DFT results

MgGeO3 (magnesium metagermanate) (Pmma) / rev-vdW-DF2 / E_f: -2.27 eV per atom; vs experiment: MgGeO3 (phase not stated): formation enthalpy = -1208.3 kJ/mol, or -2.5046 eV/atom (298 K)
ScTiP2 (I41/amd), keeping the ScHfP2 lattice / r²SCAN / ρ(300 K): 67.6 micro-ohm cm
Y3Zn2CdIn6 (C2/m) / HSEsol+SOC / calculated E_gap: 0.00 eV
BaMgAu (P4/nmm) / GGA-PBEsol / C33: 21.21 GPa / C44: 14.14 GPa / orientationally averaged unscreened plasma frequency: 4.130 eV / Drude ħω_p (ab-plane component): 4.597 eV / ħω_p,c: 2.983 eV / directionally averaged resistivity–mean free path product: 14.86 10⁻¹⁶ Ω m²
Mg6Ga3SiGe2 (C2) / AM05 (remark: doubtful: it includes the strain energy of another functional's geometry) / E_f: -0.14 eV per atom
VPt (P4/mmm) / LDA / DOS within ~0.2 eV of EF: 0.670 states/eV per atom / ⟨vF⟩: 4.768 10⁵ m/s
Hf2N (dihafnium nitride) (Pnnm) / HISS / volume per atom: 15.3 A^3/atom
CoCu7 (Fm-3m) / GGA-PBEsol (remark: not the ground state) / net magnetic moment μ: 0.12 μ_B/atom
VSe2 (vanadium(IV) selenide) (R3m) / rVV10 / net magnetic moment μ: 0.31 μ_B/atom
Ir2Zn3 (R-3m) / r²SCAN / D_calc: 14.06 g/cm³ / average distance from each atom to its closest neighbor: 2.580 Å / cell parameter a: 4.207 Å / lattice constant c: 13.42 Å / average distance from the Ir site to its 14 nearest neighbors: 2.787 Å
LaNiZnSi (R3m) / PBEsol+DMFT / maximum PM-phase persistent d-shell moment: 0.045 Bohr magnetons / max. instantaneous d moment: 0.952 Bohr magnetons / quasiparticle mass enhancement: 1.081
AlSiSe (R-3m) / rVV10 / bulk modulus K: 40 GPa
TaWPd2 (P4mm) / r²SCAN+SOC / DOS within ~0.2 eV of EF: 0.993 states/eV per atom / ⟨vF⟩: 2.606 10⁵ m/s
La2Co4Ge3As (Amm2), keeping the La2Co4Sb3As lattice / PBEsol+DMFT / maximum PM-phase persistent d-shell moment: 0.539 Bohr magnetons / max. instantaneous d moment: 1.495 Bohr magnetons / quasiparticle mass enhancement: 1.881
ZrCdNAs (R-3m), keeping the ThCdNAs lattice / HSE06 (remark: doubtful) / calculated smallest direct gap: 0.777 eV
V2Ni (Fmmm), under biaxial strain of +1% in the (010) plane / PET-OMat-S (machine-learned potential) / volume per atom: 12.5 A^3/atom
ScZn2Ge (P4/mmm) / PET-MAD-S 1.6 (machine-learned potential) / E_f: -0.44 eV per atom
VW (Pm-3m) / RPA@r²SCAN / relative total energy (Cmmm phase taken as zero): 19.33 meV atom⁻¹
WRu2Ni (P4/mmm) / r²SCAN (remark: without LO-TO splitting) / highest-frequency Γ mode without LO–TO splitting: 235 cm-1
Cs5AgI4 (I4/mmm) / DSH / calculated smallest direct gap: 2.925 eV
Li2AgBiBr6 (R3), under biaxial strain of +3% in the (0001) plane / r²SCAN+D3(BJ) / εs: 15.2
ordered In0.25Ga1.25Al0.5O3 (P1) / HSE06 / E_f: -2.15 eV per atom
Y6C2NO3 (C2/m), at 6 GPa / GGA-PBEsol (remark: without LO-TO splitting) / highest-frequency Γ mode without LO–TO splitting: 577 cm-1
ScBN2 (P2/m) / r²SCAN / DOS within ~0.4 eV of EF: 0.109 states/eV per atom
ZrNb2C2 (R-3m), keeping the TaNb2C2 lattice / PBEsol+DMFT / calculated E_gap: 0.00 eV
FrYSe2 (R-3m), -1.6% uniaxial strain along [11-20] / HSE06 / calculated smallest direct gap: 2.908 eV / strain energy per atom: 1.499 meV atom⁻¹ / longitudinal stress in uniaxial tension (+) or compression (−): -0.907 GPa
BiTeI (bismuth tellurium iodide) (P3m1) / LDA / volume per atom: 36.1 A^3/atom
PdNiF6 (R-3), +0.75% shear strain between [0001] and [11-20] / r²SCANh / maximum local spin moment: 1.781 Bohr magnetons
ordered AlP0.25As0.75 (Pmm2), -1.5% [001] uniaxial strain / r²SCAN / wavenumber of the lowest-lying optical phonon at the Brillouin zone centre (negative if imaginary): 94.35 cm-1 / average κL at 300 K: 57.72 W/m·K / orientation-averaged phonon thermal conductivity at 300 K for isotopically pure material: 57.72 W/m·K
Cu2ZnGeS2Se2 (Fmm2) / AM05 (remark: doubtful: the gap is so narrow that the bands may be crossed or inverted) / calculated smallest direct gap: 0.056 eV; vs experiment: Cu2ZnGeS2Se2 (alloy, I-4): band gap = 1.69 eV (film, external quantum efficiency edge)
Mg2AgZn3 (R-3m) / r²SCAN / DOS within ~0.4 eV of EF: 0.239 states/eV per atom
Mg2CuAlSe4 (I-42m), under biaxial strain of -3% in the (100) plane / SOGGA (remark: without LO-TO splitting) / highest-frequency Γ mode without LO–TO splitting: 359 cm-1